{"formula": "beta-NaFeO2-type ZnGeN2", "case": "under uniaxial strain of +0.75% in the [100] direction", "xc": "PBEsol", "volume [Å³ per atom]": 11.4, "measured": "unstrained ZnGeN2 (Pna21): volume 11.40 Å³/atom (diffraction)"}